Computed values

Formula	Symmetry	Case	Method	Remark	Result	lab value
Sn4Ge7Si	P3m1	-1% biaxial strain in the (0001) plane	HSE06	-	theoretical E_g 0.0 eV	-
InAl4P4As	R3m	uniaxial strain ∥ [1-100]: -2%	r2SCAN	-	static k value 10	-
TaW3Si8	Pmmm	-	HSE06	-	minimum optical phonon frequency ω_min at the Γ point (imaginary modes negative) 142.0 cm⁻¹	-
CdZn3Se3Te	Cm	-	MN12-SX	-	theoretical E_g 1.2 eV	-
Ti5MoCo4	P4/mmm	ε_biax = +1.5% in the (110) plane, all other strains zero	EAM (force field)	-	energy relative to the unstrained structure 6.224 meV atom⁻¹; mean in-plane stress σ_∥ (positive = tensile) 4.335 GPa	-
Y2In2S	R-3m	-	HISS	-	theoretical E_g 0.0 eV	-
SrBe2P2	I4/mmm	-	HSE06	-	theoretical minimum direct energy gap 1.509 eV	-
MgPbSn4Se6	P2/m	+3.6% shear strain between [001] and [010]	SevenNet-l3i5 (machine-learned potential)	without LO-TO splitting	maximum zone-center phonon frequency (no LO-TO splitting) 199 cm⁻¹	-
GeSn5C2	R3m	-	r2SCAN	-	D(E) averaged from about 0.2 eV below to about 0.2 eV above E_F 0.272 states/eV per atom	-
wurtzite MgO	P63mc	-	r²SCAN-L	-	mean atomic volume 12 Å^3/atom	MgO (Fm-3m): volume 9.44 Å³/atom (diffraction)
Ti5WZn2	I4/mmm	-	r²SCAN+SOC	-	mean atomic volume 16 Å^3/atom	-
Al2CS	P-4m2	-	r2SCAN	-	lattice constant a 3.443 Å; c 5.131 Å; theoretical density 2.676 g/cm^3; nearest-neighbor distance averaged over all atoms 2.068 Å; average distance between S and its 4 nearest neighbours 2.349 Å	-
AgCuAl4	P4/mmm	at the lattice parameters of AgCuGa4	MACE-MPA-0 (machine-learned potential)	-	minimum optical phonon frequency ω_min at the Γ point (imaginary modes negative) 104.4 cm⁻¹	-
ZrPtPd2	P4/mmm	-	r2SCAN	-	ΔH_f -1.0 eV atom⁻¹	-
Rb2Li2ThO4	C2/m	-	HSE06	-	theoretical minimum direct energy gap 4.314 eV	-
Ta2V3C2N3	P3m1	-	SevenNet-l3i5 (machine-learned potential)	-	mean atomic volume 10 Å^3/atom	-